DFT results

| Formula | Symmetry | System | measured | Functional | Remark | Result |
|---|---|---|---|---|---|---|
| GaNiF6 | R-3, #148 | Cd(Ga), sublattice concentration 1/4 | - | vdW-DF2 | - | near-Fermi-level density of states (DOS, window half-width ≈ 0.4 eV) 0.212 states/eV per atom; near-EF spin polarization 89.67 %; total spin magnetic moment of the cell 3 μB; largest local spin magnetic moment μ_spin 0.773 μB |
| MgSc3N | Pm-3m | - | - | BEEF-vdW | - | near-Fermi-level density of states (DOS, window half-width ≈ 0.4 eV) 0.904 states/eV per atom |
| TaV2 | P63/mmc | neutral Ta vacancy, 36-atom cell | - | PBEsol | - | near-Fermi-level density of states (DOS, window half-width ≈ 0.4 eV) 1.113 states/eV per atom |
| Cu5Mo | P4/mmm, #123 | Pd(Cu) (site 2 of 3), sublattice concentration 1/45 | - | HISS | doubtful | near-Fermi-level density of states (DOS, window half-width ≈ 0.4 eV) 0.386 states/eV per atom |
| Ga3ZnAg4Ca2 | C222, #21 | - | - | HISS | - | near-Fermi-level density of states (DOS, window half-width ≈ 0.4 eV) 0.373 states/eV per atom |
| spinel V2MgO4 | Fd-3m, #227 | - | ordered moment 0.47 μB (for V, the component along c, at a low temperature, by neutron diffraction, on a single crystal) | LDA | not the ground state | near-Fermi-level density of states (DOS, window half-width ≈ 0.4 eV) 0.723 states/eV per atom; near-EF spin polarization 60.01 %; largest local spin magnetic moment μ_spin 1.269 μB |
| Pd2YMg | P4/mmm, #123 | - | - | r²SCAN | - | near-Fermi-level density of states (DOS, window half-width ≈ 0.4 eV) 0.391 states/eV per atom |
| silver(I) arsenate | P-43n, #218 | Pt(Ag), sublattice concentration 1/12 | - | MN15-L | - | near-Fermi-level density of states (DOS, window half-width ≈ 0.4 eV) 0.054 states/eV per atom |